Simulation summary

BaNi2Cu3 in P6/mmm was studied in r2SCAN meta-GGA, where its net magnetic moment μ equals 0.00 μB per atom. BaInAs in Pnma was studied in r2SCAN+rVV10, where its net magnetic moment μ equals 0.00 μB per atom. Within r2SCAN meta-GGA, Zr3Cu3C in Fd-3m is found to have a net magnetic moment μ of 0.00 μB per atom. La2Te5 in Cmcm was studied in r2SCAN+rVV10, where its net magnetic moment μ equals 0.00 μB per atom. YAlSi in Cmcm was studied in revTPSS, where its net magnetic moment μ equals 0.00 μB per atom. Ag2CdGeTe4 in I-4 was studied in r2SCAN meta-GGA, where its net magnetic moment μ equals 0.00 μB per atom. alpha-MoSi2 in I4/mmm was studied in r2SCAN meta-GGA, where its net magnetic moment μ equals 0.00 μB per atom. Ruddlesden–Popper Sr3V2O7 was studied in r2SCAN meta-GGA (remark: the magnetic order is undecided), where its net magnetic moment μ equals 0.17 μB per atom. Within r2SCAN+rVV10, Al2BiP in I-42d is found to have a net magnetic moment μ of 0.00 μB per atom. BaP8 in P-1 was studied in r2SCAN meta-GGA, where its net magnetic moment μ equals 0.00 μB per atom. B2 TbTl was studied in r2SCAN+rVV10 (remark: 4f moments left out), where its net magnetic moment μ equals 0.00 μB per atom. Ba4P2O in I4/mmm was studied in r2SCAN meta-GGA, where its net magnetic moment μ equals 0.00 μB per atom. Ru3Al2Si in Cmmm was studied in r2SCAN meta-GGA, where its net magnetic moment μ equals 0.00 μB per atom. MnCo2Ga3 in P4/mmm was studied in r2SCAN meta-GGA, where its net magnetic moment μ equals 0.00 μB per atom. Within r2SCAN meta-GGA, Heusler Co2HfAl is found to have a net magnetic moment μ of 0.00 μB per atom. As measured, it has a saturation moment per atom of 0.205 μB. Within r2SCAN meta-GGA, Pd5Se8 in F-43m is found to have a net magnetic moment μ of 0.00 μB per atom. HfTaV4 in F-43m was studied in r2SCAN meta-GGA (remark: the magnetic order is undecided), where its net magnetic moment μ equals 0.32 μB per atom. Within r2SCAN meta-GGA, K2NiH5 in P4/mmm is found to have a net magnetic moment μ of 0.00 μB per atom. Within r2SCAN meta-GGA, Fe3Sn7 in Im-3m is found to have a net magnetic moment μ of 0.00 μB per atom. BaPd2P2 in P4/mmm was studied in r2SCAN meta-GGA, where its net magnetic moment μ equals 0.00 μB per atom. Within r2SCAN meta-GGA, LiPr2OsO6 in P21/c (remark: 4f moments left out) is found to have a net magnetic moment μ of 0.00 μB per atom. Within r2SCAN+rVV10, Tl2HgSnSe4 in I-42m is found to have a net magnetic moment μ of 0.00 μB per atom. Within HSE06 hybrid DFT, MgSn2O3 in Pnma is found to have a net magnetic moment μ of 0.00 μB per atom. Fe8Co in I4/mmm was studied in r2SCAN meta-GGA, where its net magnetic moment μ equals 2.56 μB per atom. Sr2Bi2Te5 in P-3m1 was studied in r2SCAN+rVV10, where its net magnetic moment μ equals 0.00 μB per atom. Within r2SCAN meta-GGA, Sr2Zn3Si in Cm is found to have a net magnetic moment μ of 0.00 μB per atom. Ca3SbP in Pm-3m was studied in r2SCAN meta-GGA, where its net magnetic moment μ equals 0.00 μB per atom. Within r2SCAN meta-GGA, Y3Cu9Al2 in Immm is found to have a net magnetic moment μ of 0.00 μB per atom. Ca3Al2O6 in I4/mmm was studied in r2SCAN meta-GGA, where its net magnetic moment μ equals 0.00 μB per atom. Within r2SCAN meta-GGA, ScMgMo in P4/nmm is found to have a net magnetic moment μ of 0.00 μB per atom. B-type Y2O3 was studied in r2SCAN meta-GGA, where its net magnetic moment μ equals 0.00 μB per atom. Within r2SCAN meta-GGA, KPrSiS4 in P21 (remark: 4f moments left out) is found to have a net magnetic moment μ of 0.00 μB per atom.